Crystal & Space group & System & Functional & Volume [Å³/atom] & experimental value \\
\hline
MgZn$_3$S$_2$Se$_2$ & P3m1 & -1.5% strain applied along the [0001] axis & MACE-MPA-0 (machine-learned potential) & 22.6 & - \\
Ga2Al2SbAs3 & Cm & +2.25% biaxial strain in the (010) plane & GGA-PBE & 26.0 & - \\
Mo$_2$SiGe$_3$ & Pm & at 15 GPa & r²SCAN & 14.3 & - \\
Hg$_2$SSe & P6$_3$mc & - & Stillinger-Weber (force field) & 26.6 & - \\
CoNi$_3$Al$_4$ & R3 & - & MACE-MPA-0 (machine-learned potential) & 12.2 & - \\
Cs$_2$CrGe$_3$O$_9$ & P-1 & - & PBE+U & 15.8 & - \\
Ta$_3$NiSi$_4$ & Pm & biaxially strained by -4.5% in the (001) plane & RPBE & 14.9 & - \\
In$_4$P$_2$AsSb & P-42m & - & GFN1-xTB (tight binding) & 28.7 & - \\
NaCuMgTe2 & P-4m2 & - & GGA-PBEsol & 27.1 & - \\
CaPbPt$_6$O$_8$ & Pm-3 & - & MACE-MPA-0 (machine-learned potential) & 12.7 & - \\
GeSi$_7$ & Pm & - & r²SCAN & 20.4 & - \\
SnGe$_2$S$_3$ & I4/mmm & - & LDA & 20.2 & - \\
BiTiO$_3$ & Pm-3m & at 4 GPa & GGA-PBE & 12.2 & - \\
Sr2PbSnO6 & C2/m & +4.5% biaxial strain in the (001) plane & optB88-vdW & 15.6 & - \\
GdNiO$_3$ (gadolinium nickelate) & Pm-3m & at 3 GPa & SevenNet-l3i5 (machine-learned potential) & 10.7 & - \\
Sr$_2$HfSiO$_6$ & Fm-3m & - & r²SCAN+D3(BJ)-ATM & 11.5 & - \\
LuVIn & Fmm2 & biaxially strained by +0.75% in the (010) plane & MACE-MPA-0 (machine-learned potential) & 21.7 & - \\
CdPb2SeTe2 & P3m1 & - & PET-MAD-S 1.6 (machine-learned potential) & 40.2 & - \\
Bi$_4$As & I4/mmm & - & GGA-PBE & 29.6 & - \\
Ta3CN2 & Amm2 & - & GGA-PBEsol & 11.5 & - \\
TiSiC$_2$ & P6$_3$mc & - & CHGNet 0.3.0 (machine-learned potential) & 11.6 & - \\
hexagonal Ni$_2$In & - & - & r²SCAN & 13.6 & volume = 12.97 Å³/atom (diffraction) \\
Ga2AlAs3 & Imm2 & +1.5% biaxial strain in the (001) plane & GGA-PBEsol & 23.4 & - \\
Ni$_4$AgCuSn$_2$ & P4/mmm & -1% strain applied along the [100] axis & PET-OMat-S (machine-learned potential) & 14.0 & - \\
Pt$_2$Pd$_4$GeSi$_2$ & Amm2 & -0.8% strain applied along the [001] axis & GGA-PBE & 15.0 & - \\
delafossite copper indium oxide & - & biaxially strained by +0.5% in the (10-10) plane & GGA-PBEsol & 13.8 & unstrained CuInO2 (R-3m): volume = 13.60 Å³/atom (diffraction) \\
Ta$_5$N$_6$ & P6$_3$/mcm & - & MACE-MPA-0 (machine-learned potential) & 11.2 & volume = 10.92 Å³/atom (diffraction) \\
AgInTe$_2$ (silver indium telluride) & R3m & - & GGA-PBEsol & 26.6 & AgInTe2 (I-42d): volume = 33.02 Å³/atom (diffraction) \\
In5P4As & I-4 & at 2 GPa & PBE+D3 & 26.0 & - \\
SiC$_3$ & R3m & biaxially strained by +1.5% in the (0001) plane & SevenNet-0 (machine-learned potential) & 8.3 & - \\
SnSiO4 & F-43m & at 5 GPa & rigid-ion Morse (force field) & 21.5 & - \\
HfSi (hafnium monosilicide) & Fm-3m & - & GGA-PBEsol & 18.6 & HfSi (Pnma): volume = 16.97 Å³/atom (diffraction) \\